Calculated properties

## Sr2CaBi2 (P-3m1), holes
HSE06 + SOC results
peak relaxation-time-normalized power factor at room temperature: 4.8 ×10¹⁰ W/(m K² s)
peak relaxation-time-normalized power factor at 600 K: 12 ×10¹⁰ W/(m K² s)
peak relaxation-time-normalized power factor at 900 K: 19 ×10¹⁰ W/(m K² s)

## SrZnCl4 (I41/a), electrons in the conduction band
r2SCAN + SOC results
(S²σ/τ)_max at room temperature subject to abs(S) ≥ 100 μV/K: 3.5 ×10¹⁰ W/(m K² s)

## TeO3 (tellurium trioxide) (Pnna)
r2SCAN results
theoretical energy band gap: 2.20 eV
measured: TeO3 (R-3c): optical gap 3.1 eV (at an unstated temperature, by diffuse reflectance)

## NaCl-type holmium nitride
r2SCAN + SOC results
remark: The undoped crystal's own electrons and holes change the coefficient by 10 μV/K or more up to 10¹⁹ per cm³ at 600 K and up to 10²⁰ at 900 K, and the second set's often at heavier doping and lower temperature too. Those values, of which some even have their sign reversed, hang on the gap, and on giving electrons and holes the same relaxation time. r2SCAN usually makes a gap too narrow. In the DFT code and without spin-orbit coupling, HSE06 gives these bands a gap of 0.89 eV
S_undoped(300 K) with DOS scattering: -495 μV K⁻¹
S_undoped(600 K) with DOS scattering: -302 μV K⁻¹
S_undoped(900 K) with DOS scattering: -235 μV K⁻¹

## La3CoO6 (Cmc21), absolute temperature 300 K
r2SCAN+U results
lattice thermal conductivity κL in the a direction: 2.5 W/(m K)
phonon thermal conductivity along b: 2.2 W/(m K)
lattice part of the thermal conductivity along c: 3.7 W/(m K)

## Y4N2S3 (C2/m), at 300 K
r2SCAN results
median speed of the phonons responsible for heat conduction along the easiest heat-flow direction: 2.4 km/s
median lifetime of phonons carrying heat along the best-conducting direction: 16 ps

## PrRhGe3 (I4mm), holes
HSE06 results
peak relaxation-time-normalized power factor at room temperature: 0.015 ×10¹⁰ W/(m K² s)
peak relaxation-time-normalized power factor at 600 K: 0.012 ×10¹⁰ W/(m K² s)
peak relaxation-time-normalized power factor at 900 K: 0.018 ×10¹⁰ W/(m K² s)

## Ca2Co3O8 (P-1)
r2SCAN+U results
root mean square displacement (RMSD) of Ca along the crystallographic a axis at 298 K: 0.077 Å
u_rms(Ca) along b at 298 K: 0.078 Å
root-mean-square displacement of calcium along the c axis at 298 K: 0.075 Å
root mean square displacement (RMSD) of Co along the crystallographic a axis at 298 K: 0.055 Å
u_rms(Co) along b at 298 K: 0.059 Å
root-mean-square displacement of cobalt along the c axis at 298 K: 0.062 Å

## LiCoAs (P4/nmm)
r2SCAN results
remark: In frozen waves, with the same functional and other k-points, the mode nearest to the one at 290 cm⁻¹ lies at 277, so that frequency is doubtful
percent change in lattice parameter a per 1% change in volume: 0.30
percent change in lattice parameter c per 1% change in volume: 0.39

## CaGe3S4 (Cmcm)
r2SCAN + SOC results
remark: The undoped crystal's own electrons and holes change the coefficient by 10 μV/K or more up to 10¹⁸ per cm³ at 900 K, and the second set's often at heavier doping and lower temperature too. Those values hang on the gap, and on giving electrons and holes the same relaxation time. r2SCAN usually makes a gap too narrow. HSE06 gives these bands a gap of 1.10 eV
intrinsic carrier density at 600 K: 9.6e+15 cm^-3
intrinsic carrier density at 900 K: 2.8e+17 cm^-3

## SrIr2P2 (P3221), absolute temperature 300 K
r2SCAN results
phonon thermal conductivity in the a direction inside one 100 nm grain: 3.0 W/(m K)
lattice thermal conductivity along the b axis within a single 100 nm grain: 3.0 W/(m K)
c-axis lattice thermal conductivity of a single 100 nm grain: 5.5 W/(m K)

## Y4SnTe4 (C2/m), absolute temperature 600 K
r2SCAN+rVV10 results
frequency at 50% cumulative lattice thermal conductivity for 100 nm grains: 50 cm⁻¹
frequency at 90% cumulative lattice thermal conductivity for 100 nm grains: 115 cm⁻¹

## MnFe(PO4)2 (Pmn21)
r2SCAN+U and HSE06 results
frequency of the strongest IR mode: 1029 cm⁻¹
intensity of the strongest IR band: 1433 km/mol
IR intensity summed over all modes: 12051 km/mol
maximum polar-mode LO frequency ωLO: 1226 cm⁻¹

## Ba2LaMoO6 (C2/m)
r2SCAN+U and HSE06 results
static k value: 42.9

## Ti2Sn3O10 (Cmm2), holes
r2SCAN + SOC results
S at carrier concentration 1e+18 cm⁻³ and T = 600 K: 646 μV K⁻¹
S at carrier concentration 1e+19 cm⁻³ and T = 600 K: 448 μV K⁻¹
S at carrier concentration 1e+20 cm⁻³ and T = 600 K: 253 μV K⁻¹
S at carrier concentration 1e+21 cm⁻³ and T = 600 K: 93 μV K⁻¹

## Sr3Te2S (P-3m1)
r2SCAN+rVV10 results
averaged Sr self-IFC: 70 N/m
averaged Te self-IFC: 75 N/m
averaged S self-IFC: 61 N/m